crystal & space group & case & functional & calculated smallest direct gap [eV] & measured \\
\hline
In$_{3}$Se$_{2}$S & Cm & two-dimensional crystal, 2L & PBE+D3(BJ) & 1.246 & - \\
Al3PAs2 & P3m1 & (11-20) surface, 4.0 Å film & HSE03 & 2.747 & - \\
WMoSe$_{4}$ & Cc & two-dimensional crystal, 1L nanosheet & DFT (LDA) & 1.577 & bulk WMoSe4 (alloy, P63/mmc): smallest direct gap = 1.6 eV (80 K, reflectance) \\
scrutinyite-type SnO$_{2}$ & - & (100) face, slab thickness = 4.8 Å & HSE06@PBE & 2.800 & SnO2 (Pbcn): band gap = 3.79 eV (film, (100) face, optical transmittance) \\